First-principles data

WMoS3Se (P3m1), +2% biaxial strain in the (0001) plane
functional: LDA
direction-averaged hole mass mh (harmonic mean): 0.624 m_0

TiSiO4 (P-3m1), external pressure of 2 GPa
functional: PBE
calculated lowest direct bandgap: 3.314 eV

pyrochlore-type In2Si2O7, external pressure of 6 GPa
functional: r2SCAN
mean atomic volume: 9.4 Å3/atom
expt.: In2Si2O7 (C2/m) at ambient pressure: volume 11.89 Å³/atom (300 K, diffraction)

Ti3C2Si (P63/mmc), +0.8% biaxial strain in the (0001) plane
functional: PBEsol
calculated band-gap energy: 0.00 eV
expt.: unstrained Ti3C2Si (P63/mmc): band gap 0 eV (a metal, no gap)

ordered Ga0.5Al0.5Bi (P3m1), uniaxial [0001] strain of -1.6%
functional: PBEsol
remark: doubtful: the k-mesh, or the interpolation on it, may be too coarse
DOS near EF (about ±0.2 eV): 0.044 states/eV per atom

Sr2ZrPbO6 (P4/mmm)
functional: PBE
remark: doubtful
direction-averaged hole mass mh (harmonic mean): 1.248 m_0

InGaNAs (R3m), uniaxial [11-20] strain of +3%
functional: PBEsol
lattice constant c: 19.61 Å
density: 5.999 g/cc
mean distance to the closest neighbouring atom: 2.223 Å
shortest In nearest-neighbour distance: 2.161 Å
longest center-to-vertex distance in the In coordination polyhedron: 2.161 Å
⟨ε⊥⟩: -0.839 %

Hf3VAlSi3 (Pm)
functional: PET-OMAD-S (machine-learned potential)
lowest ω_opt(Γ) (< 0 if imaginary): 99.32 cm⁻¹